First-principles data

## tetragonal barium magnesium gallium silicide BaMg4Ga2Si (space group P4/mmm, tetragonal)
DFT-PBEsol results
volume: 23.4 Å³ per atom

## BaZnO2 (space group Cmcm), at 15 GPa
DFT-r2SCAN results
volume: 13.8 Å³ per atom
experiment: BaZnO2 (P3121) at ambient pressure: volume 17.00 Å³/atom (diffraction)

## NiAs-type chromium monotelluride
DFT-PBEsol results
volume: 20.9 Å³ per atom
experiment: volume 21.31 Å³/atom (diffraction)

## BeMgSn2P4 (space group I-42m)
DFT-PBEsol results
volume: 21.9 Å³ per atom

## tetragonal intermetallic MoCo (space group P4/mmm, tetragonal), -2% equibiaxial strain in (001)
DFT-PBEsol results
volume: 12.2 Å³ per atom

## LiZrRuP (space group F-43m)
DFT-PBEsol results
volume: 13.8 Å³ per atom

## monoclinic ordered K1.5Rb0.5GeAs2 (space group Cm, monoclinic)
DFT-PBEsol results
volume: 30.9 Å³ per atom

## Cu3Au-type Pt3Ti
DFT-PBEsol results
volume: 14.8 Å³ per atom
experiment: volume 14.80 Å³/atom (diffraction)